Computed values

Crystal  Symmetry  Theory  Remark  Volume [Å³ per atom]  observed
wurtzite aluminum arsenide  P6₃mc  PBE  doubtful  23.6  AlAs (F-43m): volume = 22.67 Å³/atom (diffraction)